1. indium scandium aluminum oxide (In2ScAlO6) (I4/m), under an applied pressure of 4 GPa: PBE electron effective mass 0.19 mₑ
2. strontium titanium ruthenium oxide (Sr2TiRuO6) (P4/mmm), +2.4% biaxial strain in (100), no Poisson relaxation: r²SCAN mean density of states in a window of roughly ±0.2 eV centred on EF 0.137 states/eV per atom, spin polarization near the Fermi level -86.28 %, largest local spin magnetic moment μ_spin 1.432 Bohr magnetons, E_strained − E_unstrained 18.01 meV atom⁻¹, mean in-plane normal stress in the tension-positive convention 9.718 GPa
3. Pd-In compound Pd5In3 (Pbam), -0.5% (010) biaxial strain: PET-OMat-S (machine-learned potential) volume per atom 17.1 A^3/atom [measured: unstrained Pd5In3 (Pbam): volume = 16.35 Å³/atom (diffraction)]
4. Sr2IrO2S2 (I4/mmm): PBE (remark: doubtful: it includes the strain energy of another functional's geometry) enthalpy of formation -1.50 eV atom⁻¹
5. indium selenide (In6Se7) (P21/m), under an applied pressure of 1 GPa: r²SCAN (remark: doubtful: so small a gap may close between the k-points) theoretical bandgap energy 0.06 eV [measured: In6Se7 (P21/m) at ambient pressure: band gap = 0.52 eV (thermal activation of intrinsic conductivity)]
6. ordered Ge0.6Si0.4 (R3m): MACE-MPA-0 (machine-learned potential) wavenumber of the lowest-lying optical phonon at the Brillouin zone centre (negative if imaginary) 53.05 cm-1
7. ordered W0.5Mo0.5Te2, 2D sheet, -2% in-plane biaxial strain: PBEsol (remark: without LO-TO splitting) maximum zone-center phonon frequency (no LO-TO splitting) 290 cm-1
8. ordered Ba0.5Sr0.5TiO3 (Pmm2), under an applied pressure of 3 GPa: LDA (remark: doubtful) volume per atom 11.7 A^3/atom
9. Al5PAs4 (I-4): GFN1-xTB (tight binding) (remark: without LO-TO splitting) maximum zone-center phonon frequency (no LO-TO splitting) 400 cm-1
10. ZnSnO2 (P4mm): vdW-DF-cx theoretical bandgap energy 1.27 eV
11. sodium copper sulfide (Na2Cu4S3) (C2/m), -2.4% (010) biaxial strain: PBEsol volume per atom 15.5 A^3/atom [measured: unstrained Na2Cu4S3 (C2/m): volume = 16.50 Å³/atom (diffraction)]
12. LaScO3 (P3m1): MACE-MPA-0 (machine-learned potential) enthalpy of formation -3.49 eV atom⁻¹